Calculated properties

Compound & Symmetry & System & Theory & Remark & Result & experimental value \\
\hline
HfW$_2$MoN$_4$ & P$\bar{3}$m1, trigonal & - & DFT (r2SCAN) & - & cell parameter a 2.884 Å; c-axis length 11.60 Å; crystal density 13.87 g/cm^3; mean nearest-neighbor separation 2.198 Å; shortest bond length from Hf to its first coordination sphere 2.261 Å; longest Hf–X distance (X = first-shell neighbor) 2.261 Å & - \\
B20 MnSi & P2$_1$3, cubic & - & hybrid DFT (HSE06) & - & net magnetization 0.50 μB/atom & saturation moment per atom = 0.2 μB (B20, spontaneous moment per Mn; helimagnetic in zero field) \\
Pt$_2$PdNiGe$_4$ & Pm, monoclinic & at 3 GPa & DFT (PBE) & - & longest Ge–X distance (X = first-shell neighbor) 2.906 Å; volume change -2.080 % & - \\
TiO$_2$-II & - & -1% strain applied along the [010] axis & SevenNet-0 (machine-learned potential) & - & energy relative to the unstrained structure 0.539 meV atom⁻¹; uniaxial stress σ (positive in tension) -1.652 GPa & - \\
BN & Fmm2, orthorhombic & - & GW (G₀W₀@PBE) & - & calculated band gap 4.99 eV & BN (phase not stated): band gap = 6.4 eV (300 K, indirect) \\
Cs$_2$HF & R$\bar{3}$m, rhombohedral & - & PET-OMAD-S+D3(BJ) (machine-learned potential) & - & lowest optical phonon frequency at Γ (imaginary shown as negative) 48.96 cm-1 & - \\
AlCo & Pm-3m & on the lattice of TiCo & PET-OMat-S (machine-learned potential) & - & G$_{Hill}$ 60.79 GPa; VRH Young's modulus 151.2 GPa; elastic tensor component C$_{11}$ 145.1 GPa; elastic tensor component C$_{12}$ 75.00 GPa; elastic tensor component C$_{44}$ 87.89 GPa; Voigt-Reuss-Hill Poisson ratio ν$_{VRH}$ 0.244 & unstrained AlCo (B2, Pm-3m): Young's modulus = 294 GPa \\
CrFe$_2$CoNi$_8$ & P4/mmm, tetragonal & - & MEAM (force field) & without LO-TO splitting & maximum zone-center phonon frequency (no LO-TO splitting) 300 cm-1 & - \\
ordered W$_{0.5}$Mo$_{0.5}$N & P3m1, trigonal & +1.5% equibiaxial strain in (10$\bar{1}$0) & DFT (LDA) & - & energy relative to the unstrained structure 8.043 meV atom⁻¹; average in-plane stress (tensile positive) 7.677 GPa & - \\
ordered W$_{0.25}$Mo$_{0.75}$Te$_2$ & P$\bar{6}$m2, hexagonal & +3% uniaxial deformation along [0001], cell otherwise fixed & rev-vdW-DF2 & - & calculated band gap 0.76 eV & - \\
TiVGe2Si2 & C2 & - & DFT (r2SCAN) & doubtful: it includes the strain energy of another functional's geometry & E$_{form}$ -0.32 eV per atom & - \\
NbGe2Sb & P3m1 & - & r²SCAN+rVV10 & - & density of electronic states g(E) within roughly 0.4 eV on either side of the Fermi level 0.472 states/eV per atom & - \\
ordered Hg$_{0.25}$Zn$_{0.75}$S$_{0.5}$Te$_{0.5}$ & P3m1, trigonal & -0.5% equibiaxial strain in (0001) & DFT (PBEsol) & - & energy relative to the unstrained structure 0.459 meV atom⁻¹; average in-plane stress (tensile positive) -0.496 GPa & - \\
PtCuAl$_2$ & P4/mmm, tetragonal & - & DFT (PBEsol) & - & density of electronic states g(E) within roughly 0.2 eV on either side of the Fermi level 0.249 states/eV per atom; mean magnitude of the group velocity on the Fermi surface 10.47 10⁵ m/s; G$_{Hill}$ 49.64 GPa; VRH Young's modulus 135.5 GPa; elastic tensor component C$_{11}$ 257.6 GPa; elastic tensor component C$_{12}$ 86.21 GPa & - \\
LiBi & P4/mmm, tetragonal & - & PET-OMat-S (machine-learned potential) & - & V/N 24.2 A^3/atom & - \\
CoSi$_2$ & I4/mmm, tetragonal & - & DFT (PBE) & - & crystal density 5.294 g/cm^3; mean nearest-neighbor separation 2.338 Å; cell parameter a 3.202 Å; c-axis length 7.041 Å; shortest Co nearest-neighbor distance 2.356 Å & CoSi2 (cubic, Fm-3m): density = 4.9 g/cm³ (298 K) \\
LaMnZn$_2$ & P4/mmm, tetragonal & -2.25% equibiaxial strain in (001) & DFT (PBEsol) & - & density of electronic states g(E) within roughly 0.2 eV on either side of the Fermi level 0.739 states/eV per atom; mean magnitude of the group velocity on the Fermi surface 3.949 10⁵ m/s; spin polarisation in the vicinity of the Fermi level -7.02 %; max. atomic spin moment m$_s$ 3.298 Bohr magnetons; energy relative to the unstrained structure 4.150 meV atom⁻¹; average in-plane stress (tensile positive) -1.628 GPa & - \\
InGa$_3$Al$_2$As$_6$ & C2, monoclinic & - & DFT (PBE) & - & V/N 24.7 A^3/atom & - \\
LaNbO$_4$ & P$\bar{4}$m2, tetragonal & - & revTPSS & - & V/N 12.6 A^3/atom & LaNbO4 (C2/c): volume = 13.85 Å³/atom (diffraction) \\
SmPtGa3 & I-4m2 & - & WC & - & density of electronic states g(E) within roughly 0.2 eV on either side of the Fermi level 2.603 states/eV per atom; spin polarisation in the vicinity of the Fermi level 82.13 %; max. atomic spin moment m$_s$ 5.589 Bohr magnetons & - \\
NaLiS2 & P3m1 & - & DFT (PBEsol) & - & cell parameter a 4.224 Å; c-axis length 9.833 Å; crystal density 2.056 g/cm^3; mean nearest-neighbor separation 2.447 Å; shortest bond length from Li to its first coordination sphere 2.650 Å; longest Li–X distance (X = first-shell neighbor) 2.750 Å & - \\
Ir3Si & Pm-3m & on the lattice of Ni3Si & DFT (PBE) & - & lowest optical phonon frequency at Γ (imaginary shown as negative) 167.4 cm-1 & - \\
Ge$_2$V$_2$Te$_5$ & P$\bar{3}$m1, trigonal & P$\bar{3}$m1 site ordering, fraction of unlike pairs = 0% & vdW-DF-C09 & - & max. atomic spin moment m$_s$ 2.897 Bohr magnetons & - \\
MoCd$_6$ & Fm$\bar{3}$m, cubic & - & MACE-MPA-0 (machine-learned potential) & - & lowest optical phonon frequency at Γ (imaginary shown as negative) 43.92 cm-1 & - \\
ordered Ga$_{0.5}$In$_{0.5}$As$_{0.5}$Sb$_{0.5}$ & Pmm2, orthorhombic & - & MACE-MPA-0 (machine-learned potential) & - & lowest optical phonon frequency at Γ (imaginary shown as negative) 54.96 cm-1 & - \\
1T-HfSe$_2$ & P$\bar{3}$m1, trigonal & - & PBE+D3(BJ) & - & lowest optical phonon frequency at Γ (imaginary shown as negative) 97.27 cm-1 & - \\
SnCdSe$_2$ & P4/mmm, tetragonal & - & PBEsol+D3(BJ) & - & V/N 23.2 A^3/atom & - \\
ordered Cd$_{0.5}$Mg$_{0.5}$S & R3m, rhombohedral & +1.5% equibiaxial strain in (0001) & PBE+D4 & - & V/N 24.1 A^3/atom & - \\
Cs2BaTiS4 & P-3m1 & - & RPBE & - & density of electronic states g(E) within roughly 0.2 eV on either side of the Fermi level 0.759 states/eV per atom; spin polarisation in the vicinity of the Fermi level 28.63 %; max. atomic spin moment m$_s$ 0.764 Bohr magnetons & - \\
Na$_3$NbO$_8$ & I$\bar{4}$2m, tetragonal & - & DFT (r2SCAN) & - & E$_{form}$ -1.51 eV per atom & - \\
K$_4$MnCu$_3$F$_{12}$ & Cmmm, orthorhombic & - & PBE+U & - & net magnetization 0.10 μB/atom & - \\
CuZr & Pm$\bar{3}$m, cubic & -1.5% equibiaxial strain in (111) & PET-OMat-S (machine-learned potential) & - & energy relative to the unstrained structure 4.441 meV atom⁻¹; average in-plane stress (tensile positive) -2.706 GPa & - \\